Formula & Symmetry & Theory & Remark & Result & experiment \\
\hline
Cs2NaVS4 & P21/m & HSE06 & - & calculated smallest direct gap 2.70 eV; calculated SOC-corrected band gap 2.64 eV & - \\
SrFePuO₅ & C2/c & HSE06 & - & calculated smallest direct gap 2.67 eV & - \\
C₁₅H₁₈N₂O₅ & P1̄ & HSE06 & - & calculated smallest direct gap 3.41 eV; calculated SOC-corrected band gap 3.35 eV & - \\
TlAsBr₃ & C2/m & HSE06 & - & calculated smallest direct gap 2.77 eV; calculated SOC-corrected band gap 2.58 eV; calculated smallest direct gap including spin–orbit coupling (SOC) 2.70 eV & - \\
InOF & Pbcm & HSE06 & - & calculated smallest direct gap 2.76 eV; calculated SOC-corrected band gap 2.76 eV & - \\
BaPdPtO₆ & P312 & HSE06 & - & calculated smallest direct gap 1.21 eV & - \\
BiMnO3 & Cc & HSE06 & - & calculated smallest direct gap 0.56 eV & BiMnO3 (monoclinic distorted perovskite, C2/c): band gap 0.9 eV (powder, soft X-ray emission and absorption) \\
CrV3S6 & P-1 & HSE06 & - & calculated smallest direct gap 1.13 eV & - \\
C₇H₈N₂O₄ & P1̄ & r2SCAN+rVV10 & - & calculated smallest direct gap 2.79 eV & - \\
RbTl₃U₂S₆ & C2/m & HSE06 & - & calculated smallest direct gap 1.93 eV & - \\
gold(III) fluoride (AuF₃) & R3̄c & HSE06 & - & calculated smallest direct gap 2.28 eV; calculated SOC-corrected band gap 1.50 eV & - \\
Mn(SCN)2 & C2/m & HSE06 & - & calculated smallest direct gap 3.91 eV & - \\
CsRh(SeO4)2 & P-3 & HSE06 & - & calculated smallest direct gap 3.87 eV; calculated SOC-corrected band gap 3.84 eV & - \\
scheelite-type neodymium arsenate & - & HSE06 & 4f levels left out & calculated smallest direct gap 6.21 eV & - \\
CsRbK₂Sb₂O₅ & Cm & HSE06 & - & calculated smallest direct gap 4.05 eV; calculated SOC-corrected band gap 3.98 eV; calculated smallest direct gap including spin–orbit coupling (SOC) 4.04 eV & - \\
Am₂Ge₂O₇ & Fd3̄m & HSE06 & - & calculated smallest direct gap 2.07 eV & - \\